DFT results

GGA-PBEsol gives ordered Zn0.75Hg0.25S (Amm2, No. 38) an atomic volume of 22 A^3/atom.
GGA-PBEsol predicts that CaBi2HfO6 (R3) has an atomic volume of 15 A^3/atom.
HSE predicts that RhSn (P213) has an atomic volume of 17 A^3/atom. Experimentally, it has a volume of 16.90 Å³/atom (diffraction).
r²SCAN gives InCuBeSe3 (Cm, No. 8) an atomic volume of 22 A^3/atom.
rev-vdW-DF2 predicts that CB4Cl6O (R3m, No. 160) (P = 3 GPa) has an atomic volume of 18 A^3/atom. As measured, CB4Cl6O (R3m) at ambient pressure has a volume of 22.69 Å³/atom (292 K, diffraction).
GGA-PBEsol gives TaPd6Al (P4/mmm) an atomic volume of 15 A^3/atom.
SevenNet-0 (machine-learned potential) gives RuCaSr2S6 (I4/m, No. 87) an atomic volume of 23 A^3/atom.
DFT-LDA predicts that RhNaTe2 (R-3m, No. 166) has an atomic volume of 24 A^3/atom.
GGA-PBEsol gives ZrCuGa (F-43m) an atomic volume of 17 A^3/atom.
HSE predicts that chalcopyrite GaAgS2 has an atomic volume of 22 A^3/atom. In the lab, GaAgS2 (I-42d) shows a volume of 21.15 Å³/atom (diffraction).
r2SCAN+D4 predicts that Cu4Ca4SbAs3 (I4mm, No. 107) (P = 5 GPa) has an atomic volume of 19 A^3/atom.
GGA-PBEsol gives GeSn2 (P3m1, No. 156) (uniaxial [0001] strain of +1.5%) an atomic volume of 31 A^3/atom.